Calculated properties

- ScCo2Ga3 [Cmcm]: r2SCAN meta-GGA volume 14.6 Å³/atom
- Ti8BC3 [R-3m], no spin: r2SCAN meta-GGA volume 13.4 Å³/atom
- Cd3Ga2Te6 [C2]: r2SCAN+rVV10 volume 32.8 Å³/atom
- Ag2HgGeSe2S2 [C2]: r2SCAN meta-GGA volume 24.6 Å³/atom
- Hf4CN2 [C2/m]: r2SCAN meta-GGA volume 13.6 Å³/atom
- SrV2O6 [C2/m]: r2SCAN meta-GGA volume 15.4 Å³/atom; vs observed: SrV2O6 (Pnma): volume 12.49 Å³/atom (diffraction)
- HfTa2Se6 [C2/m]: r2SCAN+rVV10 volume 23.0 Å³/atom
- Pt15Sc16RuO56 [R-3m]: r2SCAN meta-GGA volume 10.9 Å³/atom
- Sc2Fe2C3 [C2/m]: r2SCAN meta-GGA volume 11.4 Å³/atom
- La2Al3 [Cmce]: r2SCAN meta-GGA volume 25.6 Å³/atom
- Ba3Pb2MgO8 [Pm]: r2SCAN meta-GGA volume 16.7 Å³/atom
- Ba3SnO4 [Pmn2_1]: r2SCAN meta-GGA volume 20.2 Å³/atom
- Hf3ZnC2 [P6_3/mmc]: r2SCAN meta-GGA volume 15.1 Å³/atom
- Al48SnGe11O96 [C2/m]: r2SCAN meta-GGA volume 9.9 Å³/atom
- PrYMg4 [F-43m]: r2SCAN meta-GGA volume 26.8 Å³/atom
- Cu16Ga16Te16SeS15 [P1]: r2SCANh volume 22.7 Å³/atom